Computed values

| formula | space group | system | method | remark | result | experiment |
|---|---|---|---|---|---|---|
| Al₃B₂As₅ | Imm2 | -1.5% (100) biaxial strain | GGA-PBEsol | - | lowest zone-centre optic mode frequency (negative when imaginary) 69.37 cm-1 | - |
| ZrHf₂Ca₃O₉ | Cmmm | - | r2SCAN meta-GGA | - | formation enthalpy -3.46 eV per atom | - |
| ScTlS₂ | P6₃/mmc | - | r2SCAN meta-GGA | - | mean atomic volume 23.3 A^3/atom | - |
| Mg₂SiSe₄ | I4̄2m | - | AM05 | - | mean electronic dielectric constant ε∞ 4.971; orientationally averaged refractive index in the long-wavelength limit 2.230; birefringence Δn (ne − no) 0.024 | - |
| Sr₆SSe₃Te₂ | C2/m | lattice parameters set to Ba₆SSe₃Te₂ values | HSE06 hybrid DFT | - | calculated smallest direct gap 2.859 eV | - |
| Rh₇Ir | Fm3̄m | - | PBEsol+DMFT | - | largest screened d-shell local moment in the paramagnetic phase 0.136 μB; maximum equal-time d-shell moment 1.316 μB; effective mass enhancement 1.194 | - |
| AlInTi₂ | I4̄m2 | - | SCAN | - | calculated VBM–CBM gap 0.00 eV | - |
| 4H-Ag | - | +2% (0001) biaxial strain | optB88-vdW | - | mean atomic volume 18.0 A^3/atom | unstrained Ag (P63/mmc): volume = 18.04 Å³/atom (diffraction) |
| AlSnRbF₆ | P1 | - | r2SCAN meta-GGA | doubtful; without LO-TO splitting | highest Γ-point phonon frequency 645 cm-1 | - |
| AgScS₂ | P3m1 | - | GGA-PBEsol | - | low-frequency dielectric constant 18.4 | - |
| AlMoFe | P3̄m1 | - | WC | not the ground state | electronic density of states near the Fermi level (within about 0.4 eV) 0.742 states/eV per atom; spin polarization near EF 21.03 %; highest spin moment of any atom 1.705 μB | - |
| Ga₂Sc₆O | Fm3̄m | - | rSCAN | - | mean atomic volume 18.5 A^3/atom | - |
| Al₂CoTi | P4/mmm | - | r2SCAN meta-GGA | - | mean atomic volume 14.2 A^3/atom | - |
| TaLaPb₂O₆ | R3̄ | - | CAM-B3LYP | - | calculated smallest direct gap 6.938 eV; isotropic shear modulus μ (Hill approximation) 39.58 GPa; E_Hill 103.9 GPa; elastic constant C11 146.4 GPa; elastic constant C12 85.57 GPa; elastic constant C13 55.43 GPa | - |
| Pb₅S₂Se₂Te | R3m | - | HSE06 hybrid DFT | - | mean atomic volume 29.2 A^3/atom | - |
| AlLaTe₂ | Pm | - | DFT-LDA | - | calculated VBM–CBM gap 0.31 eV | - |